Calculated properties

According to PBEsol, SiGe (Cm) (+3% uniaxial strain along [100], other dimensions held) has a total energy per atom referenced to zero strain of 9.177 meV/atom and a uniaxial normal stress (compression negative) of 4.393 GPa.
According to r2SCAN+rVV10, Li2Mg4PtNi (R-3m) (remark: doubtful: it includes the strain energy of another functional's geometry) has an E_form of -0.35 eV atom⁻¹.
According to PBEsol, hexagonal NbAs (P63/mmc, No. 194) has an E_form of -0.50 eV atom⁻¹.
According to SevenNet-0 (machine-learned potential), monoclinic SnHfSi2O8 (C2, No. 5) has an E_form of -2.60 eV atom⁻¹.
At the PET-OMat-S (machine-learned potential) level, rhombohedral SnSi4CGe4 (R3m, No. 160) (at p = 3 GPa) shows a volume of 20.0 Å³ per atom.
At the HSE06 level, tetragonal PbTiO3 (P4mm, No. 99) shows a calculated band gap of 2.95 eV.
According to WC, tetragonal CuIn (P4/mmm, No. 123) (Cmmm starting structure) (remark: doubtful: it includes the strain energy of another functional's geometry) has a relative energy E_rel (reference: P4/mmm structure) of -2.59 meV/atom.
According to PET-OMat-S (machine-learned potential), Y6NiI10 (P-1) (-0.75% uniaxial strain along [001]) has a total energy per atom referenced to zero strain of 0.186 meV/atom and a uniaxial normal stress (compression negative) of -0.222 GPa.
At the PBE level, cubic Ba (Im-3m, No. 229) shows a stiffness matrix element C44 of 10.44 GPa, a Poisson's ratio from the Hill-averaged bulk and shear moduli of 0.230, a longitudinal sound velocity vl (polycrystalline) of 2.139 km/s, a vt (polycrystal) of 1.268 km/s and an elastic Debye temperature θD of 104.9 K. In experiments on Ba (Im-3m), the C44 is 10 GPa (bcc), the Poisson's ratio is 0.28 (bcc, polycrystal, derived from measured elastic moduli), the longitudinal speed of sound is 2.16 km/s, the transverse speed of sound is 1160 m/s (295 K) and the Debye temperature is 110 K (approximate value).
At the PBEsol level, orthorhombic VTiSi2 (Cmmm, No. 65) shows a D(E) averaged from about 0.2 eV below to about 0.2 eV above EF of 0.635 states/eV per atom and an average Fermi velocity of 3.297 10⁵ m/s.
According to LDA, orthorhombic HfTaSi2 (Pmmm, No. 47) has a D(E) averaged from about 0.2 eV below to about 0.2 eV above EF of 0.504 states/eV per atom and an average Fermi velocity of 5.953 10⁵ m/s.
According to PET-OMAD-S (machine-learned potential), trigonal YScAlN3 (P3m1, No. 156) (+1.2% uniaxial strain parallel to [1-100]) has a wavenumber of the lowest-lying optical phonon at the Brillouin zone centre (negative if imaginary) of 138.4 cm⁻¹.
At the LDA level, tetragonal ordered Mg0.5Zn0.5O (P4/mmm, No. 123) shows a wavenumber of the lowest-lying optical phonon at the Brillouin zone centre (negative if imaginary) of 188.3 cm⁻¹ and a mean electronic dielectric constant ε∞ of 4.201.
At the GW (G₀W₀@PBE) level, tetragonal KLiSe (P4/nmm, No. 129) (+1.6% uniaxial strain parallel to [100]) shows a calculated lowest direct band-gap energy E_dir of 4.236 eV.
At the PET-OMat-S (machine-learned potential) level, ZrTiAs2 (P3m1) (P3m1 order with 23% unlike pairs) shows an E_form of -1.02 eV atom⁻¹.
According to MACE-MPA-0 (machine-learned potential), chalcopyrite CuBS2 (ε_biax = +1% in the (001) plane, all other strains zero) has a total energy per atom referenced to zero strain of 2.081 meV/atom and an average in-plane stress (tensile positive) of 2.283 GPa.
According to PBEsol, Hf3Bi (P63/mmc) (on the lattice of Ti3Bi) has a D(E) averaged from about 0.2 eV below to about 0.2 eV above EF of 0.909 states/eV per atom.
According to PET-MAD-S 1.6 (machine-learned potential), tetragonal GaSb (I-4m2, No. 119) (remark: without LO-TO splitting) has a highest Γ-point phonon frequency of 143 cm⁻¹. Experiment gives GaSb (F-43m) a highest zone-centre phonon of 226 cm⁻¹ (by Raman scattering, on a bulk sample).
According to PBEsol, hexagonal LaRu3As2 (P6/mmm, No. 191) (biaxial ε∥ = +1.6%, (0001) plane) has a volume of 17.4 Å³ per atom.
According to LDA, wurtzite InSb (ε_biax = +2% in the (0001) plane, all other strains zero) (remark: without LO-TO splitting) has a highest Γ-point phonon frequency of 169 cm⁻¹. In the lab, unstrained InSb (zincblende, F-43m) shows a highest zone-centre phonon of 179.6 cm⁻¹ (300 K, polarized micro-Raman).
According to AM05, cubic Ru (Fm-3m, No. 225) has a bulk modulus of 346 GPa. When Ru (P63/mmc) is measured, the bulk modulus is 320.8 GPa (300 K).
At the PBEsol level, orthorhombic W2Co2CS (Pmn21, No. 31) shows a D(E) averaged from about 0.4 eV below to about 0.4 eV above EF of 0.631 states/eV per atom.
According to PBEsol, TaMoCuAl5 (P4/mmm) (-1% biaxial strain in the (001) plane) has a volume of 14.7 Å³ per atom.
According to PBE, MnCu2 (Pnma) (+4.5% uniaxial strain along [100], other dimensions held) has an average nearest-neighbor distance of 2.599 angstrom, a d_min(Mn–first shell) of 2.576 angstrom and a first-shell Mn bond distance (max.) of 2.742 angstrom.
According to WC, tetragonal Ba2ZrSnO6 (P4/mmm, No. 123) (biaxial ε∥ = +1%, (001) plane) has a harmonic mean of the directional hole effective masses of 1.271 m₀.
At the PBE+U level, hexagonal Li5Ag3CrO6 (P63cm, No. 185) shows a volume of 11.8 Å³ per atom.
According to MACE-MPA-0 (machine-learned potential), Li2PdI6 (I4/mmm) (at 0.5 GPa) (remark: doubtful: it relaxed to a cell whose proportions differ from the given one's by over 8%) has a volume of 34.8 Å³ per atom.
According to PBEsol, monoclinic BaSnS2 (P21/c, No. 14) (+1% uniaxial strain parallel to [010]) (remark: without LO-TO splitting) has a highest Γ-point phonon frequency of 275 cm⁻¹.
At the PBEsol level, a sheet of WS2 (-1.5% uniaxial strain in its plane, at right angles to a shortest lattice vector) shows a WF of 5.70 eV.
At the LDA level, a nanosheet of SnO shows a valence band maximum below the vacuum level of 5.70 eV.
At the WC level, Pb2CuHgO4 (P4/mmm) shows a D(E) averaged from about 0.2 eV below to about 0.2 eV above EF of 0.113 states/eV per atom.
At the MACE-MPA-0 (machine-learned potential) level, trigonal ordered In0.5Ga0.5As (P3m1, No. 156) (biaxial ε∥ = +0.8%, (0001) plane) (remark: without LO-TO splitting) shows a highest Γ-point phonon frequency of 234 cm⁻¹.